WPt (P4/mmm), neutral W vacancy, 32-atom cell, W-rich by DFT-PBE → defect formation energy 1.26 eV
La2AlFeO6 (P4/mmm, tetragonal) by PET-OMat-S (machine-learned potential) → volume 11.2 Å³ per atom
BaCu(10-10) (P63/mmc, hexagonal), slab thickness = 7.7 Å by DFT-PBE → density of states within about 0.2 eV of the Fermi level 0.821 states/eV per atom
scandia (Sc2O3) (R-3c, rhombohedral), Pb_Sc defect, 25% Pb doping by DFT-HSE06 → calculated widest gap near the Fermi level 3.159 eV, calculated gap between filled and empty levels 0.760 eV, net spin moment of the cell 1 μB, largest spin moment on one atom 0.192 μB [measured: undoped Sc2O3 (Ia-3): band gap = 6.3 eV]
Rh2O3(II)-type indium(III) oxide(010), slab thickness = 11.0 Å by r²SCAN+D3(BJ)-ATM → ionization potential 6.60 eV [measured: In2O3 (Ia-3): ionisation energy = 8.15 eV]
ordered Zr0.5Ti0.5O2(001) (I41/a, tetragonal), slab thickness = 10.4 Å by DFT-PBEsol → ionization potential 7.39 eV
Hf5N5SO (Cm, monoclinic) by DFT-PBE → density of states within about 0.4 eV of the Fermi level 0.111 states/eV per atom, energy of mixing from Hf5N5O2 and Hf5N5S2 in the C2/m structure 40.68 meV/atom
Si3SnGe2 (Cm, monoclinic) by DFT-PBE (remark: doubtful: the gap is so narrow that the bands may be crossed or inverted) → calculated band gap 0.07 eV